Calculated properties

Crystal & Symmetry & Case & experiment & Theory & Remark & Result \\
\hline
Mn2BaGe2 & I4/mmm & - & ordered moment 3.66 μB (for Mn, 2 K, neutron powder diffraction) & AM05 & - & electronic density of states near the Fermi level (within about 0.4 eV) 0.671 states/eV per atom; spin polarization near the Fermi level -39.33 %; largest local spin magnetic moment μ_spin 2.245 μB \\
Ag2MgAsS4 & I-4 & - & - & r2SCAN & - & electronic density of states near the Fermi level (within about 0.4 eV) 0.308 states/eV per atom \\
FeW3B3 & Cmcm & vanadium substitutional on tungsten (15-fold site), 1/18 substitution & - & HSE06 & - & electronic density of states near the Fermi level (within about 0.4 eV) 0.377 states/eV per atom \\
MoTaZr2C4 & P1 & titanium substitutional on tantalum (Ti_Ta), 1/4 substitution & - & r2SCAN+SOC & doubtful: the cells may differ in a second way, such as a distortion that only some of them made, so their differences needn't come from the stated change & electronic density of states near the Fermi level (within about 0.4 eV) 0.320 states/eV per atom \\